| Compound | Space group | Case | experimental value | Method | Remark | Computed band gap [eV] |
|---|---|---|---|---|---|---|
| TiMo3 | - | (010) film, about 9 Å thick ({110} on the underlying cubic axes), with Al for the outermost Ti | - | DFT (r2SCAN) | - | 0.00 |
| NbRuRhAl | P4mm | (110) surface, 6.3 Å film | - | hybrid DFT (HSE06) | - | 0.00 |
| CsLi2Sb | Pmmn | - | - | DFT (LDA) | - | 0.66 |
| Ti4TaRu5 | P4/mmm | (110) surface, 8.7 Å film | - | AM05 | - | 0.00 |
| TlGeF2Br | P2_1/m | nanosheet, 2 layers | - | HISS+SOC | doubtful: the cell may not be fully relaxed | 3.66 |
| AlGaSeS | P-3m1 | - | - | DFT (LDA) | doubtful: the cells may differ in a second way, such as a distortion that only some of them made, so their differences needn't come from the stated change | 1.22 |
| Cu2ZrS3 | C2/m | (001) surface, 12.8 Å film | - | DFT (r2SCAN) | - | 0.62 |
| NiC4N2H8O4 | C2/m | nanosheet, 1 layer | - | rVV10 | - | 1.40 |
| Hg2ZnSSe2 | Cmc2_1 | - | - | hybrid DFT (HSE06) | - | 0.83 |
| ZnSiO3 | R3c | - | - | hybrid DFT (HSE06) | - | 5.79 |
| Zn2KCsP2 | C2/m | - | - | hybrid DFT (HSE06) | - | 1.29 |
| ZnCd2S2Te | P3m1 | (11-20) surface, 10.4 Å film | - | PBEsol+D3(BJ) | - | 1.01 |
| GaAu2Sb | I-42d | (110) surface, 9.6 Å film | - | HISS | - | 0.00 |
| InCuRhZr | - | slab model of the (110) surface, about 9 Å thick, with Au for the outermost Cu | - | HSE12+SOC | - | 0.00 |
| Cu3LaP2 | C2/m | - | - | hybrid DFT (HSE06) | - | 0.00 |
| Ta2W3Si10 | C2/m | (100) surface, 12.5 Å film | - | hybrid DFT (HSE06) | - | 0.00 |
| Ru2Mg2P | P4/mbm | (100) surface, 9.0 Å film | - | DFT (LDA) | - | 0.00 |
| scheelite-type LuVO4 | I41/a | - | LuVO4 (I41/amd): optical gap 3.76 eV (at an unstated temperature, by optical absorption, on a single crystal) | TM | - | 2.88 |
| CoCuSi | P-62m | - | - | DFT (r2SCAN) | - | 0.00 |
| ZnCuPt2 | I4/mmm | (100) surface, 9.9 Å film | - | hybrid DFT (HSE06) | - | 0.00 |
| MnTlCs2Cl6 | Fm-3m | (110) surface, 11.2 Å film | - | HSE12s | - | 0.00 |
| Al4CoGd2Ge2 | I4/mmm | (001) surface, 9.7 Å film | - | HSE12s | - | 0.00 |
| Sb6SSe3Te5 | Cm | nanosheet, 1 layer | - | rVV10 | - | 0.63 |
| MoTa2Si2 | P4/mbm | - | - | HSE03 | - | 0.00 |